Calculated properties

At the r²SCAN level, the (112̄0) surface plane of Ti₂CSn MAX phase (space group P6₃/mmc) (6.3 Å thick film) shows a density of electronic states g(E) within roughly 0.2 eV on either side of the Fermi level of 0.789 states/eV per atom.

According to GGA-PBEsol, a La-on-Th substitution in ThTiB₄ (space group Cmmm) (substitution level 1/4) has a density of electronic states g(E) within roughly 0.4 eV on either side of the Fermi level of 0.379 states/eV per atom.

According to GGA-PBEsol, the (101̄0) surface plane of Fe₂Ni (space group P3̄m1) (14.0 Å thick film) has a magnetic moment per atom of 2.0 μB/atom.

According to AM05, the (100) surface of YRu2P2 (space group I4/mmm) (6.0 Å film) (remark: doubtful: it includes the strain energy of another functional's geometry) has a surface energy per unit area of 2.2 J m⁻².

At the GGA-PBE level, In₆As₃SbP₂ (space group P31m) (remark: doubtful: it includes the strain energy of another functional's geometry) shows an E_f of -0.2 eV/atom.

According to GGA-PBEsol, the (001) surface plane of VSi₂ (vanadium disilicide) (space group Fddd) (6.2 Å thick film) has a density of electronic states g(E) within roughly 0.2 eV on either side of the Fermi level of 1.052 states/eV per atom.

According to GGA-PBEsol, W substituting for Ti (site 2 of 2) in HfTi2VO8 (space group Pm) (1 in 4) has a unit cell dimension a of 6.174 angstrom, a b of 3.878 angstrom, a cell parameter along the c axis of 8.821 angstrom, a ⟨d⟩ from the doped site to its 5 NNs of 1.905 angstrom and a relative change in volume per atom of 2.810 %.

As measured, NbNi3 (Pmmn) has a formation enthalpy of -127.2 kJ/mol (powder, calorimetry). At the GGA-PBEsol level, NbNi₃ (space group Pmmn) shows an E_f of -0.3 eV/atom.

According to DFT-LDA, GaB₃P₄ (space group P4̄3m) has an E_f of -0.3 eV/atom.

According to r²SCAN, an In-on-Ge substitution in GeSiC₂ (space group P4̄m2) (substitution level 1/8) has a theoretical max. energy gap near EF of 1.637 eV and a theoretical E_gap (HOMO-LUMO) of 0.000 eV.

At the HSE level, PtI2 (space group P-1) shows a theoretical max. energy gap near EF of 2.065 eV and a theoretical E_gap (HOMO-LUMO) of 2.065 eV.

At the GGA-PBEsol level, TiNiSi₂ (space group Pmn2₁) shows an E_f of -0.6 eV/atom.

According to r²SCAN, the (001) surface of KSbS2 (space group C2/c) (8.9 Å film) has an ionization energy of 4.8 eV.

Experiment gives TiAlCo2 (Fm-3m) an ordered moment of 0.35 μB (for Co). According to rSCAN, L21 TiAlCo₂ (remark: doubtful) has a density of electronic states g(E) within roughly 0.4 eV on either side of the Fermi level of 0.354 states/eV per atom, a spin polarisation in the vicinity of the Fermi level of 83.23 % and a max. atomic spin moment ms of 0.833 μ_B.

According to GGA-PBE, GaAlAsSb (space group R3m) (under +0.8% of biaxial strain in the (0001) plane (on the ordered crystal's own axes)) has a unit cell dimension a of 4.255 angstrom and a cell parameter along the c axis of 20.64 angstrom.

At the GGA-PBEsol level, MnNbC₂ (space group P6₃/mmc) shows a bulk modulus B0 of 326 GPa.